We ran HSE06 hybrid DFT on SrZn2As2 (No. 164) and found that its calculated Eg (direct) is 1.19 eV.
We ran HSE06 hybrid DFT on PbHg(SCN)4 (No. 23) and found that its calculated Eg (direct) is 3.30 eV.
We ran HSE06 hybrid DFT on CuPt-type InGaP2 and found that its calculated Eg (direct) is 1.49 eV, its ρ is 4.45 g/cm^3 and its energy relative to competing phases is 40 meV per atom. Experiment gives InGaP2 (R3m) a band gap of 1.8 eV (CuPt-ordered, 298 K, spontaneously ordered sample, approximate value).
When ZnSb2F8 (No. 12) is calculated with HSE06+D3, the calculated Eg (direct) is 5.83 eV, the ρ is 4.83 g/cm^3 and the energy relative to competing phases is 31 meV per atom.
We ran HSE06 hybrid DFT on PbBiOF3 (Pmm2) and found that its calculated Eg (direct) is 4.05 eV.
When Ga3O3(AsO4) (R3m) is calculated with HSE06 hybrid DFT, the calculated Eg (direct) is 4.74 eV, the ρ is 5.16 g/cm^3 and the energy relative to competing phases is 25 meV per atom.
When KAlAs2O7 (No. 2) is calculated with HSE06 hybrid DFT, the calculated Eg (direct) is 5.58 eV.
When AgGaGeSe4 (I-4) is calculated with r2SCAN+rVV10, the calculated Eg (direct) is 1.67 eV. When Ag0.5Ga0.5Ge0.5Se2 (alloy, I-42d) is measured, the band gap is 1.85 eV (optical absorption).